Calculated properties

Sr(N3)2 (strontium azide) (Fddd) / DFT-HSE06 / calculated band-gap energy: 5.00 eV
orthoferrite SmFeO3, r2SCAN+U relaxed structure / PBEsol with ACBN0's U's (remark: 4f levels left out) / calculated band-gap energy: 2.29 eV; vs experiment: optical gap = 2.06 eV
NaSb (P21/c), r2SCAN+rVV10 optimized structure / r²SCAN with spin-orbit coupling / calculated band-gap energy: 0.70 eV; vs experiment: band gap = 0.8 eV (monoclinic, approximate)
CoSb3 (Im-3), on the r2SCAN structure / DFT-HSE06 / calculated band-gap energy: 0.78 eV; vs experiment: band gap = 0.23 eV (skutterudite)
marshite (cuprous iodide) / AM05 / calculated band-gap energy: 1.25 eV; vs experiment: band gap = 3.1 eV (approximate value)
TlGaTe2 (I4/mcm) / B3LYP / calculated band-gap energy: 1.63 eV; vs experiment: band gap = 0.84 eV (thermal gap from electrical transport)
Ba4Ru3O10 (Cmce) / DFT-PBEsol / calculated band-gap energy: 0.00 eV
BaHgS2 (Pmc21), r2SCAN+rVV10 optimized structure / QSGW / calculated band-gap energy: 2.60 eV
Tl2Hg3S4 (C2/c) / DFT-r2SCAN / calculated band-gap energy: 1.90 eV; vs experiment: optical gap = 2.05 eV (at an unstated temperature)
RbPSe6 (Pca21), r2SCAN+rVV10 optimized structure / HISS / calculated band-gap energy: 3.01 eV
NaCl-type strontia, at the r²SCAN equilibrium geometry / PBE0 / calculated band-gap energy: 5.53 eV; vs experiment: band gap = 6.0 eV (NaCl type, approximate)
CrCl2 (Pnnm) / DFT (LDA) / calculated band-gap energy: 0.22 eV
orthorhombic barium orthosilicate (Pnma), at the r²SCAN equilibrium geometry / DD-r²SCANH with spin-orbit coupling / calculated band-gap energy: 7.96 eV
löllingite-type ruthenium diarsenide, at the r²SCAN equilibrium geometry / B3LYP / calculated band-gap energy: 1.32 eV; vs experiment: band gap = 0.69 eV (powder, temperature-dependent resistivity)
double perovskite Ca2InNbO6 / r²SCAN0 / calculated band-gap energy: 6.35 eV
FeSO4 (Pnma) / DFT-r2SCAN / calculated band-gap energy: 1.11 eV